Within MACE-MPA-0 (machine-learned potential), Ag$_{2}$InBSe$_{4}$ (I$\bar{4}$) is found to have an atomic volume of 24.3 Å³ per atom. Within r²SCAN, HfPt2Ni (P4/mmm) is found to have an atomic volume of 15.0 Å³ per atom. Within LDA, GeSi7 (I-42m) (+3% biaxial strain in the (001) plane) is found to have an atomic volume of 20.7 Å³ per atom. CaPd3Ge (P4mm) was studied in r2SCAN+D3(BJ)-ATM, where its atomic volume equals 18.3 Å³ per atom. NiIn2 (Fm-3m) was studied in MACE-MPA-0 (machine-learned potential), where its atomic volume equals 20.3 Å³ per atom. Within GGA-PBEsol, Y$_{3}$BiO$_{7}$ (Cmcm) is found to have an atomic volume of 13.7 Å³ per atom. Be$_{2}$Zn$_{3}$Se$_{5}$ (R3m) was studied in r²SCAN, where its atomic volume equals 20.5 Å³ per atom. NbAu$_{5}$ (P2/m) was studied in r²SCAN, where its atomic volume equals 17.6 Å³ per atom. Ba2MgO3 (Immm) was studied in SevenNet-0 (machine-learned potential), where its atomic volume equals 17.6 Å³ per atom. BaPt$_{2}$Zn$_{2}$ (I4/mmm) was studied in r²SCAN, where its atomic volume equals 20.9 Å³ per atom. vanadium disulfide (VS$_{2}$) (R3m) (under uniaxial strain of -1.2% in the [1$\bar{1}$00] direction) was studied in HSE06+D3(BJ), where its atomic volume equals 16.1 Å³ per atom. Within LDA, pyrite-type magnesium fluoride is found to have an atomic volume of 9.6 Å³ per atom. Measurements on MgF2 (P42/mnm) find a volume of 10.87 Å³/atom (diffraction). rhombohedral BaBiO3 (R-3) was studied in r²SCAN, where its atomic volume equals 16.6 Å³ per atom. When BaBiO3 (R-3) is measured, the volume is 16.58 Å³/atom (diffraction). Y$_{4}$Te$_{3}$Se$_{3}$S (C2) was studied in MACE-MPA-0 (machine-learned potential), where its atomic volume equals 29.8 Å³ per atom. Within vdW-DF3-opt1, Cs$_{3}$RbTe$_{2}$ (P$\bar{4}$m2) (+1.5% (001) biaxial strain) is found to have an atomic volume of 55.4 Å³ per atom. Within EAM (force field), Fe2Ni3Pd (P4/mmm) (remark: doubtful: it relaxed to a cell whose proportions differ from the given one's by over 8%) is found to have an atomic volume of 11.9 Å³ per atom. CrCu4 (C2/m) was studied in vdW-DF3-opt1, where its atomic volume equals 11.3 Å³ per atom. CaPN (P2$_{1}$/m) was studied in PET-OMAD-S (machine-learned potential), where its atomic volume equals 16.3 Å³ per atom. hexagonal MnPtGa was studied in HSE, where its atomic volume equals 15.4 Å³ per atom. In the lab, it shows a volume of 15.08 Å³/atom (diffraction). Within r2SCAN0, GdTaO4 (P2/c) (+2% biaxial strain in the (001) plane) is found to have an atomic volume of 12.8 Å³ per atom. In experiments on unstrained GdTaO4 (P2/c), the volume is 12.61 Å³/atom (diffraction). MgZn$_{5}$Se$_{6}$ (Cm) was studied in WC, where its atomic volume equals 23.6 Å³ per atom. Within PET-OMAD-S+D3(BJ) (machine-learned potential), AlAg$_{2}$InO$_{4}$ (P$\bar{3}$m1) is found to have an atomic volume of 12.5 Å³ per atom. Within GGA-PBEsol, CsRbCl$_{2}$ (P4/mmm) is found to have an atomic volume of 31.6 Å³ per atom. Within r2SCAN-L, FeSi-type PtAl (under uniaxial strain of +1.2% in the [111] direction) is found to have an atomic volume of 14.7 Å³ per atom. Within HSE06+D3(BJ), Sb$_{2}$Se$_{2}$Te (R3m) (under uniaxial strain of -1.2% in the [1$\bar{1}$00] direction) is found to have an atomic volume of 26.7 Å³ per atom. Measurements on unstrained Sb2Se2Te (R3m) find a volume of 28.79 Å³/atom (diffraction). CaZn$_{3}$SeTe$_{3}$ (R3m) (under 4 GPa) was studied in GGA-PBEsol, where its atomic volume equals 27.4 Å³ per atom. OsOI$_{2}$ (Immm) was studied in HSE06+D3(BJ), where its atomic volume equals 23.2 Å³ per atom. magnesium pyrovanadate (Mg$_{2}$V$_{2}$O$_{7}$) (C2/m) (-1.5% (100) biaxial strain) was studied in r2SCAN+D3(BJ), where its atomic volume equals 11.8 Å³ per atom. When unstrained Mg2V2O7 (P-1) is measured, the volume is 12.13 Å³/atom (diffraction). Within r²SCAN, La2Y2PSbBi2 (P2/m) (+1.2% biaxial strain in the (100) plane) is found to have an atomic volume of 32.0 Å³ per atom. Within PET-MAD-S 1.6 (machine-learned potential), MgCdSe$_{2}$ (P$\bar{4}$m2) is found to have an atomic volume of 27.5 Å³ per atom. Sc$_{2}$GeSnO$_{6}$ (R3) was studied in r²SCAN, where its atomic volume equals 12.5 Å³ per atom. Within rMS-RPBEl, TaNb$_{2}$Ru (F$\bar{4}$3m) is found to have an atomic volume of 16.5 Å³ per atom.